Calculated properties

1. LaY3O6 (lanthanum yttrium oxide) [R3]: CHGNet 0.3.0 (machine-learned potential) volume 16 Å³ per atom
2. Sb4Se3Te3 [C2/m], at 1.5 GPa: MACE-MPA-0+D3(BJ) (machine-learned potential) volume 28 Å³ per atom
3. WTiSi2 (tungsten titanium silicide) [Pmc21], +0.75% axial strain in the [010] direction: DFT (PBEsol) volume 14 Å³ per atom
4. GeSi3 [P2/m], +2.4% biaxial strain in the (001) plane: PET-MAD-S 1.6 (machine-learned potential) volume 22 Å³ per atom
5. CaPbZr2O6 [Amm2], at 16 GPa: MACE-MPA-0 (machine-learned potential) volume 13 Å³ per atom
6. AgAsF4 [Cmmm]: PET-MAD-S 1.6 (machine-learned potential) volume 16 Å³ per atom
7. Zr3TiN4 [P4/mmm]: DFT (PBEsol) volume 11 Å³ per atom
8. In2Te5 (indium telluride) [I4/m], +2.25% axial strain in the [001] direction: CHGNet 0.3.0 (machine-learned potential) volume 37 Å³ per atom; vs measured: unstrained In2Te5 (C2/c): volume = 35.19 Å³/atom (diffraction)
9. HgZn3S4 [P3m1], +1.5% biaxial strain in the (0001) plane: DFT (PBE) volume 22 Å³ per atom
10. ZnSiS3 [R3c]: DFT (PBE) volume 17 Å³ per atom
11. fluorite-type Al2Cu, -3% (001) biaxial strain: DFT (PBEsol) volume 15 Å³ per atom; vs measured: unstrained Al2Cu (I4/mcm): volume = 14.96 Å³/atom (diffraction)
12. SrCdVO4 (strontium cadmium vanadium oxide) [I4mm]: PET-OMat-S (machine-learned potential) (remark: doubtful: it relaxed to a cell whose proportions differ from the given one's by over 8%) volume 13 Å³ per atom
13. Ta3SnS6 (tantalum tin sulfide) [P63/mcm], +2% (11-20) biaxial strain: SevenNet-0 (machine-learned potential) volume 22 Å³ per atom
14. YScInN3 (yttrium scandium indium nitride) [C2/m]: DFT (r2SCAN) volume 13 Å³ per atom
15. CoGeH3 [Cmcm], at a pressure of 4 GPa: rVV10 volume 9 Å³ per atom
16. ordered Cd0.4Hg0.6Se0.4Te0.6 [Imm2], +1.5% (001) biaxial strain: PET-OMat-S (machine-learned potential) volume 34 Å³ per atom
17. NaHSO4 [P21/c]: DFT (PBE) volume 12 Å³ per atom
18. Co3Pt2Ni3 [P-4m2], +0.8% biaxial strain in the (001) plane: SevenNet-l3i5 (machine-learned potential) volume 12 Å³ per atom
19. SiSn [R3m], -1.5% biaxial strain in the (0001) plane: GFN1-xTB (tight binding) volume 27 Å³ per atom
20. MnZrO3 (manganese zirconium oxide) [R-3]: SevenNet-0 (machine-learned potential) volume 13 Å³ per atom
21. ZrTi2GeO8 [P2]: PET-OMat-S (machine-learned potential) volume 12 Å³ per atom
22. Li4Cr3NiO8 (lithium chromium nickel oxide) [R-3m]: DFT (PBEsol) (remark: not the ground state) volume 9 Å³ per atom
23. La2CoHfO6 (lanthanum cobalt hafnium oxide) [P4/mmm]: PET-OMat-S (machine-learned potential) volume 13 Å³ per atom
24. Te [Pm-3m]: MS2 volume 31 Å³ per atom; vs measured: Te (P3221): volume = 33.77 Å³/atom (diffraction)